Simulation summary

| crystal | space group | case | functional | remark | calculated bandgap [eV] | experiment |
|---|---|---|---|---|---|---|
| cubic potassium hexachlororhenate | - | - | HSE06 hybrid DFT | not the ground state | 2.9 | - |
| tetragonal ordered Rb$_{0.5}$K$_{0.5}$Bi$_{2}$ | I$\bar{4}$m2 | - | DFT (PBE) | - | 0.0 | - |
| orthorhombic AuCd$_{2}$CuPb$_{2}$ | F222 | (110) slab, thickness t = 4.8 Å | revPBE+D3(BJ) | - | 0.0 | - |
| orthorhombic AlH$_{3}$ (aluminum hydride) | Pnnm | (010) slab, thickness t = 11.0 Å | HSE03 | - | 3.7 | bulk AlH3 (R-3c): optical gap 3.72 eV (powder, UV-vis diffuse reflectance absorption edge) |
| cubic Al$_{6}$O$_{13}$Sr$_{4}$ | I$\bar{4}$3m | - | PBE0@PBE | - | 5.7 | - |
| CCaO | - | (100)-oriented slab, approximately 9 Å thick | DFT-LDA | - | 0.0 | - |
| orthorhombic Al$_{2}$Cu | Immm | (110) slab, thickness t = 11.3 Å | DFT (PBE) | - | 0.0 | bulk Al2Cu (Al2Cu type, I4/mcm): band gap 0 eV (a metal, no gap) |
| orthorhombic Hg$_{2}$O$_{4}$Si | Fddd | freestanding sheet, number of layers: 1 | PBE+D3(BJ) | - | 2.8 | - |
| tausonite (strontium titanate) | - | - | WC | - | 1.8 | band gap 3.2 eV (cubic perovskite) |
| orthorhombic Au$_{2}$CdGe$_{2}$Na | Imm2 | (100) slab, thickness t = 8.6 Å | DFT (PBE) | - | 0.0 | - |
| CdZnO2 | R3m | (11-20) surface, 10.1 Å film | DFT (PBEsol) | - | 0.7 | - |
| MgZnO2 | Pmn21 | (100) surface, 4.9 Å film | HSE06@PBE | - | 4.0 | MgZnO2 (alloy, P63mc): band gap 4.5 eV (film) |
| monoclinic ordered Al$_{0.5}$Ga$_{0.5}$As | Cm | - | PBE+D3(BJ) | - | 1.1 | - |
| villiaumite (sodium fluoride) | - | - | DFT (PBE) | - | 6.1 | band gap 11.5 eV (approximate value) |
| orthorhombic IrPd$_{2}$ | Cmmm | - | DFT (PBEsol) | - | 0.0 | - |
| orthorhombic ordered Ga$_{0.5}$Al$_{0.5}$As$_{0.5}$P$_{0.5}$ | I2$_{1}$2$_{1}$2$_{1}$ | - | GW (G0W0@PBE) | - | 2.0 | - |
| In3P2As | P3m1 | (11-20) surface, 6.3 Å film | HSE06@PBE | - | 1.1 | - |
| 3R-tungsten disulfide | - | freestanding sheet, number of layers: 2 | rev-vdW-DF2 | - | 1.4 | WS2 (R3m): optical gap 2.02 eV (film, 1 layer, photoluminescence band centre) |
| YAs (yttrium arsenide) | - | (001)-oriented slab, thickness of about 12 Å, with substitution of the outermost Y by Lu | HSE06 hybrid DFT | - | 0.0 | - |
| SnGeO4 | P21/c | - | HSE06@PBE | - | 2.5 | - |
| triclinic ordered Sb$_{2}$Se$_{1.5}$Te$_{1.5}$ | P$\bar{1}$ | freestanding sheet, number of layers: 2 | PBE+D3(BJ) | - | 0.0 | bulk Sb2Se1.5Te1.5 (alloy): optical gap 0.09 eV (optical properties) |
| alpha-MoO3 | Pnma | sheet, 2 layers | optB88-vdW | - | 1.7 | bulk MoO3 (Pnma): band gap 2.9 eV (direct) |
| InTe | R3m | sheet, 3 layers | PBE+D3(BJ) | - | 0.7 | InTe (P63/mmc): band gap 1.8 eV (film, 2 layers, scanning tunnelling spectroscopy) |
| 1T-platinum diselenide | - | freestanding sheet, number of layers: 3 | optB88-vdW | - | 0.2 | PtSe2 (P-3m1): band gap 0.2 eV (film, 4 layers, 77 K, scanning tunnelling spectroscopy) |